## Hf₃CoAl₃Ge₂ (P6̄2m, #189)
r2SCAN results
formation energy: -0.59 eV atom⁻¹

## InCmS₃ (Pmc2₁, #26)
r2SCAN results
formation energy: -1.50 eV atom⁻¹

## Sr₃Ni₄As₄ (Immm, #71)
r2SCAN results
formation energy: -0.79 eV atom⁻¹

## Nb2RuIr3 (Cmmm)
r2SCAN results
formation energy: -0.59 eV atom⁻¹

## B1 lanthanum nitride
r2SCAN results
formation energy: -1.52 eV atom⁻¹
experimental value: formation enthalpy = -316.9 kJ/mol (powder, 298 K, oxide melt solution calorimetry)

## NiScF₆ (R3̄, #148)
r2SCAN+U results
formation energy: -3.03 eV atom⁻¹

## Y₂Fe₃Al (R3̄m, #166)
r2SCAN results
formation energy: -0.12 eV atom⁻¹

## K₃NaP₂O₇ (C222₁, #20)
r2SCAN results
formation energy: -2.44 eV atom⁻¹

## BaCdSiSe4 (Ama2)
r2SCAN+rVV10 results
formation energy: -1.19 eV atom⁻¹

## Nb₃Mo₂Fe (Cmmm, #65)
r2SCAN results
formation energy: -0.04 eV atom⁻¹

## Y8Pd24Al (Pm-3m)
r2SCAN results
formation energy: -0.92 eV atom⁻¹

## RbCaZnI₅ (C2/c, #15)
r2SCAN+rVV10 results
formation energy: -1.35 eV atom⁻¹

## Ba₂Sr₃Sb₄ (P2₁/c, #14)
r2SCAN+rVV10 results
formation energy: -1.29 eV atom⁻¹

## Rb₃Pr₂PmS₆ (C2/m, #12)
r2SCAN+rVV10 results
formation energy: -2.13 eV atom⁻¹

## ThSnI₆ (P3̄1c, #163)
r2SCAN+rVV10 results
formation energy: -1.03 eV atom⁻¹

## TaFeB2 (Pnma)
r2SCAN results
formation energy: -0.59 eV atom⁻¹

## K₃Sm₂HoO₆ (C2/m, #12)
r2SCAN results
formation energy: -2.96 eV atom⁻¹

## Ca₅PbSe₆ (C2/m, #12)
r2SCAN+rVV10 results
formation energy: -2.05 eV atom⁻¹

## Sr₂CaPt₄Ga₃ (P4̄m2, #115)
r2SCAN results
formation energy: -0.91 eV atom⁻¹

## Sr₃Au₃Al₂ (Cmcm, #63)
r2SCAN results
formation energy: -0.69 eV atom⁻¹

## MnV₃Se₆ (R3, #146)
r2SCAN results
formation energy: -0.91 eV atom⁻¹

## Hf₄C₂BiSb (P6̄m2, #187)
r2SCAN results
formation energy: -0.75 eV atom⁻¹

## Fe₁₅GaGe₄ (P4/mmm, #123)
r2SCAN results
formation energy: -0.09 eV atom⁻¹

## MgZn11Ga (C2/m)
r2SCAN results
formation energy: 0.02 eV atom⁻¹

## Ba₈PN₂ (C2/m, #12)
r2SCAN+rVV10 results
formation energy: -0.56 eV atom⁻¹

## BeIn₂Se₄ (I4̄, #82)
r2SCAN+rVV10 results
formation energy: -0.75 eV atom⁻¹

## YMg₂Rh₂ (P4/mbm, #127)
r2SCAN results
formation energy: -0.53 eV atom⁻¹

## YbVO₃ (P1̄, #2)
r2SCAN+U results
formation energy: -3.10 eV atom⁻¹

## Y₄CoBi (P2₁/c, #14)
r2SCAN results
formation energy: -0.39 eV atom⁻¹

## NiMn₂Te₆ (P3̄1m, #162)
r2SCAN+rVV10 results
formation energy: -0.32 eV atom⁻¹

## Sr₈AuSb₅ (I4̄, #82)
r2SCAN+rVV10 results
formation energy: -1.21 eV atom⁻¹

## Ni₅Sn₇ (I4mm, #107)
r2SCAN results
formation energy: -0.10 eV atom⁻¹